DFT results

SnBi$_{2}$Te$_{4}$ [I$\bar{4}$m2], at 3 GPa; PET-OMAD-S (machine-learned potential); volume: 31.8 Å³/atom
CdZnNb$_{2}$S$_{7}$ [C2], -0.75% biaxial strain parallel to (001); PET-OMat-S+D3(BJ) (machine-learned potential); volume: 23.4 Å³/atom
t-hafnia, at 4 GPa; PET-OMat-S (machine-learned potential); volume: 11.0 Å³/atom [expt.: HfO2 (P21/c) at ambient pressure: volume 11.53 Å³/atom (diffraction)]
TlScS$_{2}$ [P6$_{3}$/mmc], -1% biaxial strain parallel to (0001); RPBE; volume: 24.2 Å³/atom
CdMnAsCl [R3m], -1% biaxial strain parallel to (10$\bar{1}$0); PET-OMat-S (machine-learned potential) (remark: not the ground state); volume: 27.5 Å³/atom
Mo$_{3}$VS$_{8}$ [P$\bar{6}$m2], -4.5% biaxial strain parallel to (0001); PBE+D3(BJ); volume: 15.8 Å³/atom
GaAlP$_{2}$ [R3m]; PET-OMAD-S (machine-learned potential); volume: 20.3 Å³/atom
NaLiBi$_{2}$O$_{6}$ [R3]; WC; volume: 13.7 Å³/atom
InAl3O6 [R-3], R-3 order with 12% unlike pairs; PBE; volume: 9.8 Å³/atom
Mg2TiSiO6 [R3]; PBE+U; volume: 9.8 Å³/atom
2H-tungsten diselenide, -2% biaxial strain parallel to (0001); r²SCAN+rVV10; volume: 20.0 Å³/atom [expt.: unstrained WSe2 (P63/mmc): volume 20.15 Å³/atom (diffraction)]
NiW$_{2}$ [Fm$\bar{3}$m]; MACE-MPA-0 (machine-learned potential); volume: 15.8 Å³/atom
FeCo$_{4}$ [I4/mmm], -1% uniaxial deformation along [100]; PBEsol; volume: 10.5 Å³/atom
SbInSe$_{2}$Te [R3m]; PBE+D3(BJ); volume: 27.5 Å³/atom
AgCu$_{2}$Al [F$\bar{4}$3m]; SevenNet-0 (machine-learned potential); volume: 13.9 Å³/atom
TaMo$_{2}$C$_{3}$ [P$\bar{6}$m2], -0.8% uniaxial deformation along [0001]; PET-OMat-S (machine-learned potential); volume: 10.7 Å³/atom
Sr2HfRuO6 [I4/m, no. 87], -1% biaxial strain in the (100) plane; MACE-MPA-0 (machine-learned potential); volume: 13.1 Å³/atom
PtSiCSn [R3m], at 4 GPa; rev-vdW-DF2; volume: 15.0 Å³/atom
InAlP$_{2}$ [P3m1], +1% biaxial strain parallel to (11$\bar{2}$0); PBEsol; volume: 23.1 Å³/atom
aluminum nitride; PBE; volume: 10.7 Å³/atom [expt.: volume 10.43 Å³/atom (diffraction)]
Ti2TaCo3 [Cm]; EAM (force field); volume: 14.1 Å³/atom
Hg$_{4}$CBr$_{4}$ [I4/mmm]; LDA; volume: 20.1 Å³/atom
SnPbGe$_{2}$ [R3m], -0.5% uniaxial deformation along [0001]; PBE; volume: 31.4 Å³/atom
Ta$_{3}$Co$_{8}$Al [R3m]; PET-OMat-S (machine-learned potential); volume: 12.4 Å³/atom